{"compound": "CrB-type nickel monoboride", "method": "PET-OMATPES (a learned potential that was trained on r2SCAN), at its own relaxed structure and not DFT's", "volume [Å³/atom]": 7.9, "experimental value": "volume = 8.02 Å³/atom (diffraction)"}
{"compound": "corundum-type dititanium trioxide", "method": "revPBE+D3", "volume [Å³/atom]": 10.2, "experimental value": "volume = 10.53 Å³/atom (diffraction)"}
{"compound": "C15 GdPt2", "method": "LDA", "formation energy from the elements [eV atom⁻¹]": -1.13, "experimental value": "formation enthalpy = -299.9 kJ/mol, or -1.036 eV/atom (powder, direct synthesis calorimetry)"}
{"compound": "B1 barium monoselenide", "method": "r2SCAN0", "stiffness matrix element C33 [GPa]": 90.3, "stiffness matrix element C44 [GPa]": 17.1, "stiffness matrix element C66 [GPa]": 17.1}
{"compound": "Fe2MnGa", "space_group": "Fm-3m", "method": "PBE", "remark": "in its own antiferromagnetic order", "total magnetic moment per atom [Bohr magnetons per atom]": 0.00}
{"compound": "A15 trichromium silicide", "method": "rVV10", "stiffness matrix element C33 [GPa]": 485, "stiffness matrix element C44 [GPa]": 142, "stiffness matrix element C66 [GPa]": 142, "experimental value": "C44 = 128.7 GPa (single crystal, ultrasonic wave speeds)"}
{"compound": "hcp Zn", "space_group": "P63/mmc", "method": "revPBE+D3", "longitudinal elastic wave velocity [km s⁻¹]": 4.49, "S-wave velocity VS [km s⁻¹]": 2.55, "θD [K]": 345, "experimental value": "longitudinal speed of sound = 4114 m/s (hcp, polycrystal), transverse speed of sound = 2.44 km/s (polycrystal, 295 K), Debye temperature = 235 K (representative value)"}
{"compound": "Ho-211 (BaHo2CuO5)", "method": "PBE", "lattice parameter along the a axis [Å]": 12.188, "cell parameter along the b axis [Å]": 5.676, "c lattice constant [Å]": 7.204, "experimental value": "a = 12.182, b = 5.663, c = 7.134 Å (diffraction, on the paper's own axes)"}
{"compound": "In4Se3 (tetraindium triselenide)", "space_group": "Pnnm", "method": "r2SCAN+D3", "volume [Å³/atom]": 27.8}
{"compound": "spinel-type potassium mercuricyanide", "method": "vdW-DF3-opt2", "stiffness matrix element C33 [GPa]": 22.5, "stiffness matrix element C44 [GPa]": 1.5, "stiffness matrix element C66 [GPa]": 1.5}
{"compound": "pyrite-type platinum diarsenide", "system": "r2SCAN-optimized structure", "method": "DD-RSH-CAM", "computed direct gap Eg^dir [eV]": 1.16}
{"compound": "tetragonal sodium tetrathiophosphate", "method": "r2SCAN", "volume [Å³/atom]": 21.3, "experimental value": "volume = 21.44 Å³/atom (300 K, diffraction)"}